Q: What does PBE+D3(BJ) give for VNb3S4Se4 (P-3m1) ((0001) biaxial strain, ε = -1%)?
A: The volume is 18.7 Å³ per atom.

Q: What does r2SCAN give for Sc2InBN4 (P2/m) (remark: doubtful: it includes the strain energy of another functional's geometry)?
A: The formation energy is -1.04 eV per atom.

Q: What does LDA give for MnFeCo2 (Imm2)?
A: The density of states within about 0.2 eV of the Fermi level is 0.769 states/eV per atom, the mean Fermi velocity is 3.298 10⁵ m/s, the spin polarisation near the Fermi level is 1.43 % and the largest spin moment on one atom is 2.995 μB.

Q: What does PET-OMat-S (machine-learned potential) give for a free-standing 2D crystal of NbS2 (remark: without LO-TO splitting)?
A: The highest zone-center phonon frequency is 373 cm⁻¹.

Q: What does LDA give for Mo3Te (Fm-3m)?
A: The density is 10.82 g/cm³, the mean distance to the nearest neighbour is 2.746 Å, the lattice constant a is 6.341 Å and the mean distance from the Mo site to its 8 nearest neighbours is 2.746 Å.

Task: estimate the PBEsol result for Na2Mn2AsSb (P4mm) (-0.75% biaxial strain in the (001) plane).
Answer: volume 20.7 Å³ per atom

Q: What does LDA give for MgO (Fm-3m)?
A: The calculated band gap is 4.36 eV.
Experiment gives MgO (Fm-3m) a band gap of 7.83 eV.

Task: estimate the PBEsol result for Os (P6_3/mmc).
Answer: volume 13.9 Å³ per atom
As measured, it has a volume of 13.99 Å³/atom (diffraction).

Task: estimate the LDA result for Ga2AlNAs2 (I-4m2).
Answer: lowest optical phonon at the zone centre (negative if imaginary) 72.02 cm⁻¹

Task: estimate the PBEsol result for Nb2O5 (I4/mmm).
Answer: lattice constant a 5.230 Å, lattice constant c 9.613 Å, density 3.357 g/cm³ and mean distance to the nearest neighbour 1.905 Å
As measured, Nb2O5 (phase not stated) has a density of 4.5 g/cm³.

Task: estimate the PBE result for beta-Mn3Al9Si.
Answer: net magnetic moment 0.00 μB per atom

Task: estimate the PBE0 result for PbF4 (I4/mmm) (in the unit cell of SnF4).
Answer: calculated band gap 4.55 eV

Task: estimate the PBEsol result for Co3Au (Pm-3m).
Answer: formation energy 0.17 eV per atom

Task: estimate the PBE result for CsCl-type CsAu (Pm-3m) (under uniaxial strain of -1% in the [110] direction).
Answer: static dielectric constant 10.2

Task: estimate the WC result for a free-standing 2D crystal of GeO.
Answer: calculated band gap 2.10 eV

Task: estimate the WC result for Ir2Cu (I4/mmm).
Answer: density of states within about 0.2 eV of the Fermi level 1.005 states/eV per atom and mean Fermi velocity 3.596 10⁵ m/s

Q: What does PBEsol give for Zr5CuPb3 (P6_3/mcm) (under an applied pressure of 2 GPa)?
A: The density of states within about 0.4 eV of the Fermi level is 0.750 states/eV per atom.

Q: What does optB88-vdW give for Ag (Fm-3m)?
A: The bulk modulus is 97 GPa.
Measurements on it find a bulk modulus of 103.8 GPa (300 K, adiabatic).

Task: estimate the PBE result for LaInSb (I4_1md) (under an applied pressure of 2 GPa).
Answer: density of states within about 0.2 eV of the Fermi level 0.401 states/eV per atom

Q: What does SevenNet-l3i5 (machine-learned potential) give for In2GaYN4 (Pm) (under uniaxial strain of -2% in the [001] direction)?
A: The volume is 15.3 Å³ per atom.

Q: What does r2SCAN+D3(BJ) give for ZrS3 (P21/m)?
A: The volume is 20.8 Å³ per atom.

Q: What does LDA give for In3AlO6 (R3) (biaxially strained by +1.6% in the (0001) plane, cell otherwise fixed)?
A: The mean distance to the nearest neighbour is 2.004 Å, the shortest distance from In to its first shell of neighbours is 2.115 Å and the longest distance from In to its first shell of neighbours is 2.280 Å.

Task: estimate the PBE+D3(BJ) result for NbSe2 (P6_3/mmc).
Answer: resistivity times mean free path, ρλ (along c) 41.92 10⁻¹⁶ Ω m²

Q: What does rVV10 give for As3Ga3N4Sb2 (P3m1)?
A: The density is 5.572 g/cm³, the mean distance to the nearest neighbour is 2.209 Å, the lattice constant a is 3.215 Å, the lattice constant c is 24.42 Å and the mean distance from the As site to its first shell of neighbours is 2.801 Å.